Simulation summary

PBE+D2 predicts that VAsH (P3m1, #156) (remark: doubtful: it includes the strain energy of another functional's geometry) has an E_f of 0.0 eV/atom. DFT-PBEsol gives HgZn5SeTe5 (P3m1) an E_f of -0.4 eV/atom. DFT-PBE predicts that ZnSnO3 (P2/c) (-1% biaxial strain in the (001) plane) has a cell parameter a of 7.893 Å, a unit-cell parameter b of 5.245 Å, a c-axis length of 5.581 Å, a density of 6.672 g/cm^3, a mean NN distance of 2.021 Å and a shortest Zn–neighbor distance in the first coordination shell of 1.996 Å. DFT-PBE gives MnNa₂Cl₄ (Pbam, #55) (-1.5% strain applied along the [001] axis) an average volume per atom of 23 A^3/atom. In the lab, unstrained MnNa2Cl4 (Pbam) shows a volume of 22.66 Å³/atom (diffraction).